DFT results

crystal	symmetry	lab value	method	result
Ca3BiP	Pm-3m, No. 221	-	hybrid DFT (HSE06)	calculated minimum vertical gap between the valence and conduction bands 0.58 eV; calculated E_gap with SO coupling 0.12 eV; crystal density 3.78 g cm⁻³; formation energy ΔE_cp relative to the most competing phases 74 meV/atom
Ba2Lu2O5	Ima2, No. 46	-	r2SCANh	calculated minimum vertical gap between the valence and conduction bands 3.48 eV; crystal density 7.32 g cm⁻³; formation energy ΔE_cp relative to the most competing phases 38 meV/atom
Zn5TeSe4	I-4m2	-	hybrid DFT (HSE06)	calculated minimum vertical gap between the valence and conduction bands 2.07 eV
AgGaTeS	Cc	-	hybrid DFT (HSE06)	calculated minimum vertical gap between the valence and conduction bands 1.58 eV; calculated E_gap with SO coupling 1.50 eV; crystal density 5.39 g cm⁻³; formation energy ΔE_cp relative to the most competing phases 30 meV/atom
K2PdP2	Cmcm, No. 63	density = 3.142 g/cm³ (K2PdAs2 type, X-ray)	hybrid DFT (HSE06)	calculated minimum vertical gap between the valence and conduction bands 2.06 eV; calculated E_gap with SO coupling 1.85 eV; crystal density 3.06 g cm⁻³; formation energy ΔE_cp relative to the most competing phases -100 meV/atom
KNa2BN2	I4/mmm, No. 139	-	hybrid DFT (HSE06)	calculated minimum vertical gap between the valence and conduction bands 3.50 eV
YF3	P-3c1, No. 165	-	hybrid DFT (HSE06)	calculated minimum vertical gap between the valence and conduction bands 10.02 eV
pre-perovskite PbTiO3	-	-	hybrid DFT (HSE06)	calculated minimum vertical gap between the valence and conduction bands 3.51 eV
CIPS (CuInP2S6)	-	-	hybrid DFT (HSE06)	calculated minimum vertical gap between the valence and conduction bands 2.65 eV
orthorhombic Y2TiO5	Pnma	-	r2SCANh	calculated minimum vertical gap between the valence and conduction bands 5.01 eV; calculated E_gap with SO coupling 4.86 eV; crystal density 4.76 g cm⁻³; formation energy ΔE_cp relative to the most competing phases -21 meV/atom
Hg2ZnS3	Cmc2_1, No. 36	-	hybrid DFT (HSE06)	calculated minimum vertical gap between the valence and conduction bands 1.26 eV; calculated E_gap with SO coupling 1.25 eV; crystal density 6.57 g cm⁻³; formation energy ΔE_cp relative to the most competing phases 6 meV/atom
Na2Mg3F8	C2/m	-	hybrid DFT (HSE06)	calculated minimum vertical gap between the valence and conduction bands 9.25 eV
YNbO2(SeO3)2	P21/c	-	hybrid DFT (HSE06)	calculated minimum vertical gap between the valence and conduction bands 5.20 eV; crystal density 3.72 g cm⁻³; formation energy ΔE_cp relative to the most competing phases 54 meV/atom
ordered Mg0.75Zn0.25O	Pm-3m, No. 221	-	hybrid DFT (HSE06)	calculated minimum vertical gap between the valence and conduction bands 5.40 eV
GaAl2N3	Cm	GaAl2N3 (alloy, P63mc): band gap = 4.87 eV (film, optical transmittance and reflectance)	hybrid DFT (HSE06)	calculated minimum vertical gap between the valence and conduction bands 4.68 eV
V2F7	Imma, No. 74	-	hybrid DFT (HSE06)	calculated minimum vertical gap between the valence and conduction bands 2.72 eV
Mg2InSbN4	Pmn21	-	hybrid DFT (HSE06)	calculated minimum vertical gap between the valence and conduction bands 2.28 eV
As2Se3	R-3m, No. 166	As2Se3 (phase not stated): smallest direct gap = 2.0 eV (single crystal, 300 K, optical absorption)	hybrid DFT (HSE06)	calculated minimum vertical gap between the valence and conduction bands 0.86 eV
α-Ga2O3	R-3c	smallest direct gap = 5.32 eV (corundum), density = 6.4666 g/cm³ (α, corundum)	hybrid DFT (HSE06)	calculated minimum vertical gap between the valence and conduction bands 4.89 eV; crystal density 6.47 g cm⁻³; formation energy ΔE_cp relative to the most competing phases 29 meV/atom
ordered CdSe0.2S0.8	P2_1, No. 4	-	hybrid DFT (HSE06)	calculated minimum vertical gap between the valence and conduction bands 2.08 eV
Zn2Sn2As3N	C2	-	hybrid DFT (HSE06)	calculated minimum vertical gap between the valence and conduction bands 0.27 eV
hexagonal WSi2	-	WSi2 (hexagonal, P6222): band gap = 0.4 eV (film, thermal gap from intrinsic region above 800 K, metastable phase, sheet resistivity vs temperature)	hybrid DFT (HSE06)	calculated minimum vertical gap between the valence and conduction bands 1.14 eV; calculated E_gap with SO coupling 0.40 eV
K3Au3Sb2	R-3m, No. 166	-	hybrid DFT (HSE06)	calculated minimum vertical gap between the valence and conduction bands 1.56 eV
WS2	R3m, No. 160	smallest direct gap = 2.06 eV (3R, 77 K, A exciton transition energy, exciton binding not added), optical gap = 2.07 eV (3R), density = 7.73 g/cm³ (3R)	HSE06+D3	calculated minimum vertical gap between the valence and conduction bands 2.50 eV; calculated E_gap with SO coupling 1.18 eV; crystal density 8.21 g cm⁻³; formation energy ΔE_cp relative to the most competing phases -910 meV/atom